HgSeTe2Zn2 [I-4m2, No. 119] | GGA-PBEsol (remark: doubtful: the gap is so narrow that the bands may be inverted) | directionally averaged hole effective mass (harmonic mean): 0.064 m₀
CdTe, (001)-plane biaxial strain: +1.5% | WC | computed direct band gap: 0.538 eV; vs measured: unstrained CdTe (β, F-43m): band gap 1.44 eV (300 K)
moissanite-6H (CSi), ε_[0001] = +3%, uniaxial | r²SCAN | directionally averaged hole effective mass (harmonic mean): 0.664 m₀ | energy relative to the unstrained structure: 15.48 meV per atom | σ (uniaxial, tension positive): 16.03 GPa; vs measured: unstrained CSi (6H, P63mc): hole mass 1 m_e (single overall value)
V2C [P-3m1] | GGA-PBEsol | phonon-limited in-plane resistivity ρab at room temperature: 28.96 μΩ-cm | ρph(300 K) along c: 26.43 μΩ-cm | EPC constant λ: 0.159 | 300 K electron mean free path: 9.407 nm
A15 PtTi3 | WC | DOS within ~0.2 eV of EF: 1.230 states/eV per atom
Si5Sn [I-4m2, No. 119], (001)-plane biaxial strain: -3% | GGA-PBEsol | mean atomic volume: 21.4 Å3/atom
GaAlN2 [R-3m], -0.8% uniaxial strain along [0001] | PBEsol on HSE06 bands + spin-orbit coupling | one-third of the trace of the electron mobility tensor at room temperature: 558.4 cm²/Vs | electron mobility along the stress direction at room temperature: 601.9 cm²/Vs | average μe perpendicular to the stress direction at room temperature: 536.6 cm²/Vs | orientation-averaged mobility of holes at room temperature: 54.10 cm²/Vs | μh along the stress axis at room temperature: 89.82 cm²/Vs | mean hole mobility transverse to the applied stress at room temperature: 36.24 cm²/Vs; vs measured: Al0.5Ga0.5N (alloy, P63mc): electron mobility 33.6 cm²/(V s) (film, doped, 1.4e+18 carriers per cm³, 295 K, Hall mobility, van der Pauw Hall effect); Al0.5Ga0.5N (alloy, wurtzite, P63mc): hole mobility 2.7 cm²/(V s) (film, 2.2e+17 carriers per cm³, p-type, Mg-doped, on AlN/sapphire template)
CHfN3Ti3 [P4mm, No. 99] | GGA-PBEsol | DOS within ~0.2 eV of EF: 0.347 states/eV per atom | GH: 190.5 GPa | VRH Young's modulus: 464.3 GPa | elastic tensor component C11: 530.0 GPa | elastic tensor component C12: 188.7 GPa | elastic tensor component C13: 116.6 GPa
rock-salt SrTe, (001)-plane biaxial strain: +0.8% | GLLB-SC (remark: doubtful) | effective mass of electrons: 0.37 m₀
cubic antiperovskite NSbSr3 | GGA-PBEsol | incompressibility: 50 GPa
rock-salt BaS [Fm-3m], +1% biaxial strain in the (001) plane | GW (G₀W₀@PBE) | computed band gap: 3.51 eV; vs measured: unstrained BaS (rock salt, Fm-3m): band gap 3.78 eV (indirect)
AlB2-type TiB2 [P6/mmm] | PET-OMat-S (machine-learned potential) | E_f: -1.04 eV per atom; vs measured: formation enthalpy -324.1 kJ/mol (hexagonal)
Nb [Im-3m], at 6 GPa | GFN1-xTB (tight binding) | mean atomic volume: 18.1 Å3/atom; vs measured: Nb (Im-3m) at ambient pressure: volume 17.98 Å³/atom (diffraction)
Al3CoTi [P3m1, No. 156] | GGA-PBEsol | E_f: -0.29 eV per atom
GeHfTi [R3m, No. 160] | PET-OMat-S (machine-learned potential) | mean atomic volume: 20.0 Å3/atom
Ga3Ge2H3SiSr3 [R3, No. 146] | r²SCAN (remark: doubtful: it includes the strain energy of another functional's geometry) | E_f: -0.54 eV per atom